Calculated properties

ZnCdSeTe (R3m, no. 160); MACE-MPA-0 (machine-learned potential); cell volume per atom 30.0 Å3/atom
CeC (Fm-3m, no. 225); SevenNet-l3i5 (machine-learned potential); cell volume per atom 17.5 Å3/atom
Cs2PtI6 (Fm-3m), +0.8% biaxial strain in the (111) plane; r²SCAN; cell volume per atom 43.5 Å3/atom; vs experiment: unstrained Cs2PtI6 (Fm-3m): volume = 40.73 Å³/atom (diffraction)
PbMg2Se3 (P-3m1); RPBE; cell volume per atom 24.6 Å3/atom
TiSiO4 (Cmmm, no. 65); DFT-LDA; cell volume per atom 8.9 Å3/atom
ordered K0.4Na0.6Br (I4/mmm, no. 139); r²SCAN; cell volume per atom 30.6 Å3/atom
Nb3Ti2N5 (R-3m, no. 166), under biaxial strain of +0.5% in the (11-20) plane; MACE-MPA-0 (machine-learned potential); cell volume per atom 10.4 Å3/atom
TiSnPb2O6 (P4mm, no. 99); GGA-PBEsol; cell volume per atom 13.0 Å3/atom